Computed values

Compound	Space group	Case	Theory	Remark	Result	experiment
Ni2InSn2 (100) surface	Pmmn	6.6 Å thick	DFT-r2SCAN	-	E_surf 0.78 J/m²	-
Sn3Se4	-	atomically thin sheet	DFT (LDA)	-	electronic DOS in a window of about ±0.4 eV centered on the Fermi energy 0.487 states/eV per atom	-
ordered CdTe0.5S0.25Se0.25	Cm	-	DFT-PBEsol	-	directionally averaged hole effective mass (harmonic mean) 0.173 m_e; max. Γ phonon freq. (computed cell) 247.1 cm⁻¹; energy of mixing ΔE_mix (reference states: Cd4S3Se and Cd4Te3Se, both in space group Cm) 18.74 meV per atom	-
Ca2Ag6Zn	P-3m1	Ni atom occupying an Ag lattice site (Ni(Ag)), sublattice concentration 1/18	DFT-r2SCAN	-	substitution energy E_sub 0.56 eV	-
Ga3Al2N2Sb3	Cm	(010) surface, 3.8 Å film	vdW-DF3-opt2	-	calculated band-gap energy 1.58 eV	-
BaPtAl6	P4/mmm	-	SCAN	-	electronic DOS in a window of about ±0.4 eV centered on the Fermi energy 0.296 states/eV per atom	-
Y2Ni2Te (11-20) surface	P-6m2	6.0 Å thick	r²SCAN+rVV10	-	WF 3.76 eV	-
ordered YGa1.5Al1.5	Pmmm	neutral Al-on-Y antisite (Al(Y)), vs. pure elements, 32 atoms/cell	PET-OMAD-S (machine-learned potential)	-	formation energy 2.78 eV	-
RbKNaSb	F-43m	-	WC	-	stiffness matrix element C44 10.59 GPa; Poisson's ratio (Voigt–Reuss–Hill average) 0.262; longitudinal wave speed cL in a polycrystal 2.937 km s⁻¹; S-wave velocity of the polycrystalline material 1.667 km s⁻¹; θD from elastic constants 170.2 K	-
ordered Mg0.25Cd0.75Se0.25Te0.75 (11-20) surface	P3m1	4.5 Å thick	DFT-PBEsol	-	E_surf 0.24 J/m²	-
Zr3Te (110) surface	P4/mmm	5.2 Å thick	r²SCAN+D3(BJ)-ATM	-	WF 3.69 eV	-
TlAuI6	C2/m	-	r²SCAN+SOC	-	conduction-band effective mass 0.31 m_e	-
Ga3NAsSb (100) surface	Imm2	7.5 Å thick	PET-OMat-S (machine-learned potential)	-	E_surf 0.29 J/m²	-
Co3Si	Fm-3m	-	DFT-r2SCAN	-	electronic DOS in a window of about ±0.4 eV centered on the Fermi energy 0.660 states/eV per atom; near-EF spin polarization -49.20 %; maximum site-projected spin moment 1.808 μB	-
SiO2	Pmma	neutral Si-site vacancy (V(Si)) (site 2 of 2), periodic cell with 36 atoms	DFT-HSE06	-	mean outward NN displacement Δr around the defect 0.125 Å; largest displacement of a host atom 0.538 Å	-
BaPtSi3 (100) surface	I4mm	6.6 Å thick	GAM	doubtful: it includes the strain energy of another functional's geometry	E_surf 0.69 J/m²	-
CsRbH2Br3Cl	C2	-	rSCAN	doubtful: it includes the strain energy of another functional's geometry	energy of mixing ΔE_mix (reference states: CsRbH2Cl4 and CsRbH2Br4, both in space group I422) -0.051 meV per atom	-
AuInBi (11-20) surface	P63mc	9.0 Å thick	DFT-r2SCAN	-	WF 3.83 eV	-
L12 TaCo3	-	-	WC	-	electronic DOS in a window of about ±0.4 eV centered on the Fermi energy 1.078 states/eV per atom	-
Ta5Ti3C8	C222	neutral Ti-on-Ta antisite (Ti(Ta)) (site 2 of 4), vs. pure elements, 32 atoms/cell	PET-MAD-S 1.6 (machine-learned potential)	-	formation energy -0.75 eV	-
Y4FeZn3	P4/mmm	Mg atom occupying a Zn lattice site (Mg(Zn)) (14-fold site), sublattice concentration 1/12	HSEsol	doubtful	total spin magnetic moment of the cell 8.345 μB	-
IrCo2NiGa4 (11-20) surface	R-3m	10.3 Å thick	DFT-HSE06	doubtful: the cells may be in different spin or electronic states, so their differences needn't come from the stated change	net magnetic moment μ 0.38 Bohr magnetons per atom	-
Ti2NbCN2	I4mm	(100) surface, 9.1 Å film	DFT-r2SCAN	-	WF 3.21 eV	-
Rb4CaCdSn2	C2/m	-	DFT-r2SCAN	-	density 3.320 g/cm^3; ⟨dNN⟩ 3.400 Å; a 9.475 Å; b lattice parameter 11.60 Å; unit-cell parameter c 6.677 Å; β angle of the conventional unit cell 93.70 °	-
Cu2Al3	P-3m1	Fe atom occupying a Cu lattice site (Fe(Cu)), sublattice concentration 1/12	DFT-PBEsol	doubtful	substitution energy E_sub -1.37 eV	-
Hf3Zr2TaN6	P3m1	neutral Hf-on-Zr antisite (Hf(Zr)) (site 2 of 2), vs. pure elements, 48 atoms/cell	DFT-HSE06	doubtful: it includes the strain energy of another functional's geometry	formation energy 0.12 eV	-
SrPb4Se5 (010) surface	Immm	12.2 Å thick	HSEsol	-	electron affinity (EA) 3.14 eV	-
BaRuO3	Imma	-	SevenNet-0 (machine-learned potential)	-	volume per atom 13.5 A^3/atom	BaRuO3 (R-3m): volume 13.78 Å³/atom (diffraction)
Rh5CuAl6 (001) surface	Immm	6.4 Å thick	DFT-HSE06	doubtful: it includes the strain energy of another functional's geometry	E_surf 1.77 J/m²	-
Nb2W2S7Se	P1	-	DFT-r2SCAN	-	electronic DOS in a window of about ±0.4 eV centered on the Fermi energy 0.448 states/eV per atom	-
Ti2Pd3	C2/m	In atom occupying a Ti lattice site (In(Ti)), sublattice concentration 1/12	DFT-HSE06	doubtful: it includes the strain energy of another functional's geometry	substitution energy E_sub -0.24 eV	-
TiMnCoGe	F-43m	(110) surface, 6.1 Å film	DFT-r2SCAN	doubtful	net magnetic moment μ 0.84 Bohr magnetons per atom	-